Crystal, Symmetry, System, Method, Remark, Result, lab value
tetragonal CrCu2Pd, P4/mmm, -, r2SCAN+rVV10, -, net magnetic moment μ 1.05 μ_B/atom, -
tetragonal Mg3BN3 (magnesium boron nitride), P4/mmm, +3% isotropic strain within the (001) plane, rMS-RPBEl, -, V/N 11.6 Å^3/atom, unstrained Mg3BN3 (P63/mmc): volume = 12.46 Å³/atom (diffraction)
tetragonal Nb2Pt3Zn, P4/mmm, -, HSE06, -, "near-Fermi-level density of states (DOS, window half-width ≈ 0.4 eV) 0.333 states/eV per atom", -
monoclinic Al4B2N4AsP, Cm, -, PBEsol, -, lowest zone-centre optic mode frequency (negative when imaginary) 147.8 cm-1, -
monoclinic Sn3Ge2Si7, Cm, -, PBEsol, without LO-TO splitting, highest Γ-point phonon frequency 461 cm-1, -
NbTiZnIn, P4mm, on the lattice of HfTiZnIn, r2SCAN, -, ρλ product along [001] 62.24 10⁻¹⁶ Ω m², -
tetragonal HfIr2Ga, I4/mmm, -, vdW-DF-cx, -, lowest zone-centre optic mode frequency (negative when imaginary) 125.8 cm-1, -
rhombohedral Zn2TiSnO6, R3, -, SevenNet-l3i5+D3(BJ) (machine-learned potential), -, lowest zone-centre optic mode frequency (negative when imaginary) 95.96 cm-1, -
orthorhombic Ta2Mn2Ir3Rh, Fmmm, -, HSE12, -, "near-Fermi-level density of states (DOS, window half-width ≈ 0.2 eV) 0.249 states/eV per atom; DOS spin polarization near E_F -65.32 %; maximum local spin moment 4.218 μB", -
orthorhombic CrMo2Pt6Zn3, Cmmm, -, BLYP, not the ground state, net magnetic moment μ 0.26 μ_B/atom, -
monoclinic GaAlIn2N4, Pc, -, r2SCAN+D3(BJ)-ATM, -, ΔH_f -0.64 eV per atom, -
cubic MnCo2Ge, Fm-3m, pressure: 5 GPa, HSE06, -, "near-Fermi-level density of states (DOS, window half-width ≈ 0.2 eV) 0.346 states/eV per atom; DOS spin polarization near E_F -3.25 %; maximum local spin moment 3.585 μB", "MnCo2Ge (L21, Fm-3m) at ambient pressure: ordered moment = 3.6 μB (for Mn)"
cubic Au2As, Fm-3m, -, r2SCAN, -, "near-Fermi-level density of states (DOS, window half-width ≈ 0.2 eV) 0.305 states/eV per atom; Fermi-surface average of v_F 8.128 10⁵ m/s; Hill shear modulus 9.54 GPa; aggregate Young's modulus Y (VRH) 27.78 GPa; stiffness matrix element C11 114.2 GPa; stiffness matrix element C12 101.0 GPa", -
rhombohedral NaLaTi2O6 (sodium lanthanum titanate), R3, -, r2SCAN, -, bulk modulus 153 GPa, -
trigonal KPtO6I, P312, +0.75% isotropic strain within the (11-20) plane, LDA, -, strain energy 0.506 meV per atom; average of the two in-plane principal stresses (tension taken as positive) 0.704 GPa, -
B3NP2, Imm2, +2.4% uniaxial strain along [001], HSE06, -, theoretical smallest direct gap 2.005 eV, -
orthorhombic VRuPtAu, Pmmm, +3% isotropic strain within the (100) plane, r2SCAN, doubtful, lowest zone-centre optic mode frequency (negative when imaginary) 74.11 cm-1, -
cubic Mg2GeO4 (magnesium orthogermanate), Fd-3m, pressure: 6 GPa, PBEsol, without LO-TO splitting, highest Γ-point phonon frequency 775 cm-1, "Mg2GeO4 (Fd-3m) at ambient pressure: highest zone-centre phonon = 777 cm⁻¹ (powder, Raman)"
Au4In3GaO8, P-3m1, -, r2SCAN, -, ΔH_f -1.17 eV per atom, -
trigonal Ca3N2 (calcium nitride), P-3m1, -, DSH, -, theoretical bandgap 3.21 eV, "Ca3N2 (α, anti-bixbyite, Ia-3): band gap = 1.55 eV"
tetragonal ZrPtPdZn, I-4m2, -, BLYP, -, ΔH_f -0.79 eV per atom, -
monoclinic GaAl2N2P, Cm, "+2.4% (100) biaxial strain, out-of-plane dimension fixed", LAK, -, theoretical bandgap 1.21 eV, -
cubic MgLaScIn, F-43m, -, AM05, -, V/N 25.8 Å^3/atom, -
tetragonal MnCo3Ga4, P4/mmm, +1% axial strain in the [001] direction, PBEsol+DMFT, -, maximum long-time d-shell magnetic moment in the paramagnetic phase 2.641 μB; maximum instantaneous local moment of a d shell 3.045 μB, -
orthorhombic Sc2PdCuAl4, Amm2, -, optB86b-vdW, doubtful: it includes the strain energy of another functional's geometry, ΔH_f -0.63 eV per atom, -
trigonal Hf6N2O, P-31m, pressure: 2.5 GPa, HISS, -, V/N 15.1 Å^3/atom, -
orthorhombic HfZr7Si4, Amm2, -, r2SCAN, -, "near-Fermi-level density of states (DOS, window half-width ≈ 0.4 eV) 0.484 states/eV per atom; largest normal-mode wavenumber at the simulation cell's Brillouin-zone center 338.6 cm-1; ΔE_mix vs. I4/mcm Hf2Si and I4/mcm Zr2Si 1.447 meV per atom", -
monoclinic Rb2BaCd2O4, C2/m, -, MACE-MPA-0+D3(BJ) (machine-learned potential), without LO-TO splitting, highest Γ-point phonon frequency 448 cm-1, -
orthorhombic Au4AgSn3, Pmm2, +2% axial strain in the [001] direction, PBEsol+D3(BJ), -, theoretical bandgap 0.00 eV, -
diamond (carbon), -, -, PBEsol, -, V/N 5.6 Å^3/atom, "volume = 5.67 Å³/atom (303 K, diffraction)"
cubic InB3N4, P-43m, -, GFN1-xTB (tight binding), -, V/N 8.2 Å^3/atom, -
rhombohedral Cs4ZnAsP, R3m, -, HSE06, -, largest normal-mode wavenumber at the simulation cell's Brillouin-zone center 383.4 cm-1; ΔE_mix vs. R-3m Cs4ZnAs2 and R-3m Cs4ZnP2 0.733 meV per atom, -